Formula; Symmetry; System; expt.; Theory; Remark; Result
ZrNBr; -; sheet, +2% biaxial strain in its plane; -; TPSS; -; electron affinity (EA) 4.68 eV
SrHfSe6; -; sheet; -; DFT-PBE; -; "mean NN distance 2.811 Å; thickness t measured between outermost atomic centres 8.815 Å; lattice parameter a 3.918 Å; average first-shell bond length around the Se site 3.020 Å"
NbZrSrBaO6; F-43m, No. 216; -; -; SevenNet-0 (machine-learned potential); -; formation enthalpy -3.00 eV/atom
Ga4As3N; P-43m, No. 215; -; -; DFT-PBE; -; atomic volume 20.3 Å³/atom
Ti4CdP4S; I4/mmm, No. 139; -; -; DFT-PBEsol; -; atomic volume 18.5 Å³/atom
NbTe4; P4/mcc; -; -; DFT (LDA); -; lowest ω_opt(Γ) (< 0 if imaginary) 71.43 cm-1
ordered Sc0.5In0.5N; P4/mmm, No. 123; -0.5% uniaxial deformation along [110]; -; DFT (LDA); without LO-TO splitting; top zone-centre optical mode 524 cm-1
SnSi2C3; P63mc, No. 186; -; -; DFT-PBEsol; -; static relative permittivity 11.6
Cs2NaAuCl6; I4/mmm; at 1.5 GPa; -; DFT-PBE; doubtful; orientationally averaged effective hole mass (harmonic average) 2.076 m_e
Sr3V2IrO9; C2/c; -; -; PBE+U; -; atomic volume 12.6 Å³/atom
Fe3Ga; Fm-3m; on the lattice of Fe3Si; -; DFT-PBE; -; net magnetic moment μ 1.36 Bohr magnetons per atom
NbTaC; P3m1, No. 156; P3m1 ordering, 10% unlike pairs; -; MACE-MPA-0 (machine-learned potential); -; atomic volume 13.9 Å³/atom
ordered Sn0.5Ge0.5O2; Cmmm, No. 65; +1.5% uniaxial deformation along [010]; -; DFT (r2SCAN); -; "ΔE vs. the undeformed cell 2.971 meV/atom; axial stress under uniaxial loading (tensile positive) 6.297 GPa"
4H-zinc monosulfide; -; -; band gap = 3.85 eV (4H); SCAN; -; computed direct band gap 2.555 eV
Re2SSe2Te; P-3m1, No. 164; -; -; DFT-PBEsol; -; net magnetic moment μ 0.05 Bohr magnetons per atom
rutile titanium(IV) oxide; -; -; -; DFT-PBE; -; energy per atom referenced to the Pnma structure 20.94 meV/atom
Ag; Fm-3m; -; volume = 17.06 Å³/atom (diffraction); EAM (force field); -; atomic volume 17.1 Å³/atom
Si5C3Ge2; R3m, No. 160; -; -; DFT-PBE; -; density of states N(E) averaged over approximately EF ± 0.2 eV 0.224 states/eV per atom
Nb5CN4; P-6m2, No. 187; 3 GPa; -; MACE-MPA-0 (machine-learned potential); -; atomic volume 11.0 Å³/atom
MoFeMn2O6; P1, No. 1; -; MoFeMn2O6 (R3): ordered moment = 3.8 μB (for Mn, 10 K, powder neutron diffraction); PBE+U; -; largest local magnetic moment (spin contribution) 4.580 Bohr magnetons
GeSiN2O; P21, No. 4; (100) plane strained biaxially by +1%; -; PBE0@PBE; -; computed band gap 5.78 eV
Pb3GeSe4; -; two-dimensional structure; -; LAK; doubtful; electron affinity (EA) 2.68 eV
Sc2GeTiO7; Cm; -; -; MACE-MPA-0 (machine-learned potential); -; formation enthalpy -3.09 eV/atom
nickelous bromide; -; two-dimensional structure; -; DFT-PBE; -; lowest ω_opt(Γ) (< 0 if imaginary) 98.40 cm-1